GGA-PBE predicts that CsCl-type cesium auride (uniaxial strain ∥ [001]: -1.2%) has a density of 6.598 g/cm³, a ⟨dNN⟩ of 3.778 Å, a minimum distance from Au to its nearest neighbors of 3.778 Å, a d_max from Au to its first coordination shell of 3.778 Å and an average lateral strain of 0.290 %. When unstrained CsAu (CsCl type, Pm-3m) is measured, the density is 7.065 g/cm³.
r2SCAN meta-GGA gives InAl4Sb5 (Cm) an average of the 4 shortest interatomic distances from the Al site of 2.683 Å.
PET-OMat-S (machine-learned potential) gives KCrH3 (Pm-3m) a frequency of the lowest Γ-point optical mode (negative values denote imaginary frequencies) of 181.4 cm^-1.
MACE-MPA-0 (machine-learned potential) gives orthorhombic zinc silicon nitride (Pna2_1) (uniaxial strain ∥ [100]: +1%) a V/N of 10.7 Å³ per atom.
r2SCAN meta-GGA predicts that ordered Hf0.75Ti0.25O2 (Amm2) has a formation energy per atom of -3.70 eV/atom.
r²SCAN+D3(BJ) predicts that ordered PtS0.2Se1.2Te0.6 (P3m1) (-1% (0001) biaxial strain) (remark: doubtful) has a c lattice constant of 26.91 Å and a relative change in the (0001) interplanar spacing of 3.089 %.
GGA-PBEsol gives CoPd (P-6m2) a density of states N(E) averaged over approximately EF ± 0.2 eV of 1.027 states/eV per atom, a Fermi velocity averaged over the Fermi surface of 3.325 10⁵ m/s, a spin polarization near the Fermi level of -73.88 % and a largest local magnetic moment (spin contribution) of 1.922 μB. Experiment gives CoPd (alloy, Fm-3m) an ordered moment of 2 μB (for Co, neutron diffuse scattering).
GGA-PBEsol gives Mg3Cd2ZnSe6 (P1) (ordered Cm structure with 50% unlike-atom pairs) an E − E(Cm order, 40% unlike pairs) of -1.706 meV atom⁻¹.
PBE+U gives Li2Tl3VF9 (Pmc2_1) a largest local magnetic moment (spin contribution) of 0.990 μB.
GFN1-xTB (tight binding) gives SnSi6Ge7 (R3m) (+1% uniaxial strain along [0001]) a calculated bandgap energy of 0.00 eV.
GGA-PBE predicts that NaBi2 (Fd-3m) (remark: doubtful) has a formation energy per atom of -0.13 eV/atom.
GGA-PBEsol gives CaFe2O4 (calcium ferrite) (Cmcm) a density of states N(E) averaged over approximately EF ± 0.4 eV of 0.677 states/eV per atom, a spin polarization near the Fermi level of -32.08 % and a largest local magnetic moment (spin contribution) of 3.120 μB. Experimentally, CaFe2O4 (Pnma) has an ordered moment of 4 μB (for Fe, 4.2 K).
PET-OMat-S (machine-learned potential) predicts that NbSi3C4 (P3m1) has a frequency of the lowest Γ-point optical mode (negative values denote imaginary frequencies) of 100.5 cm^-1.
MACE-MPA-0 (machine-learned potential) predicts that MnFeNi2 (P4/mmm) (remark: not the ground state) has a V/N of 11.6 Å³ per atom.
PET-OMat-S+D3(BJ) (machine-learned potential) predicts that Be3B2O6 (P42/mnm) (-1% uniaxial strain along [100]) has a V/N of 6.9 Å³ per atom.
PET-OMat-S (machine-learned potential) gives Ta2VC3 (I4/mmm) a C44 of 154.6 GPa.
GGA-PBEsol gives YSc4N5 (I4/m) (+1% (110) biaxial strain) a total energy per atom referenced to zero strain of 3.206 meV atom⁻¹ and an average in-plane normal stress (+ tensile, − compressive) of 4.262 GPa.
SCAN gives AlBN2 (P3m1) an electron effective mass m* of 0.49 m_e.
GGA-PBE gives cubic SrHfO3 (Pm-3m) a V/N of 14.2 Å³ per atom.
GGA-PBE gives MoNiSi (F-43m) a frequency of the lowest Γ-point optical mode (negative values denote imaginary frequencies) of 234.2 cm^-1.
GGA-PBE predicts that Ge5CSi10 (P1) has a density of states N(E) averaged over approximately EF ± 0.4 eV of 0.060 states/eV per atom.
r2SCAN meta-GGA predicts that Y2GeSiO7 (Cm) (remark: doubtful) has a reciprocal of the direction-averaged inverse hole effective mass of 3.073 m_e.
GGA-PBEsol predicts that Ca3NP (Pm-3m) has a Poisson's ratio νH in the Hill approximation of 0.173, a speed of sound (longitudinal, polycrystalline) of 7.304 km/s, a transverse wave speed cT in a polycrystalline solid of 4.591 km/s and an elastic Debye temperature θD of 551.1 K.
DFT-LDA gives Zr3C2 (P63/mmc) a density of states N(E) averaged over approximately EF ± 0.2 eV of 0.266 states/eV per atom.
GGA-PBEsol predicts that InFe3O6 (R3) ((0001)-plane biaxial strain: +2%, cell clamped out of plane) has a ⟨dNN⟩ of 1.975 Å, a minimum distance from O to its nearest neighbors of 1.953 Å and a d_max from O to its first coordination shell of 2.283 Å.
GGA-PBE predicts that YScTa2O8 (P2) (+2% [010] uniaxial strain, lateral dimensions fixed) has a total energy per atom referenced to zero strain of 2.918 meV atom⁻¹ and a uniaxial stress (+ tensile, − compressive) of 3.750 GPa.
rigid-ion Morse (force field) gives ordered ZnZr0.5Ti0.5O3 (R-3) (ordered R-3 structure with 100% unlike-atom pairs) a V/N of 11.1 Å³ per atom.
GGA-PBEsol gives Li2NbOsS6 (R-3) (at a pressure of 4 GPa) a unit-cell parameter a of 5.983 Å, a c lattice constant of 15.66 Å, a density of 5.020 g/cm³, a ⟨dNN⟩ of 2.338 Å, a minimum distance from Nb to its nearest neighbors of 2.399 Å and a d_max from Nb to its first coordination shell of 2.399 Å.
WC gives half-Heusler IrMnSb (F-43m) (+1.5% biaxial strain in the (111) plane) a density of states N(E) averaged over approximately EF ± 0.2 eV of 0.451 states/eV per atom, a Fermi velocity averaged over the Fermi surface of 4.161 10⁵ m/s, a spin polarization near the Fermi level of 62.47 % and a largest local magnetic moment (spin contribution) of 3.173 μB.
GGA-PBEsol predicts that InPbSi (P63/mmc) (at 1.5 GPa) has a V/N of 23.2 Å³ per atom.
GGA-PBEsol predicts that NaYF4 (R-3m) has a V/N of 13.7 Å³ per atom.
r2SCAN meta-GGA predicts that TiNbCu4 (Amm2) (-1% (001) biaxial strain) has a V/N of 13.4 Å³ per atom.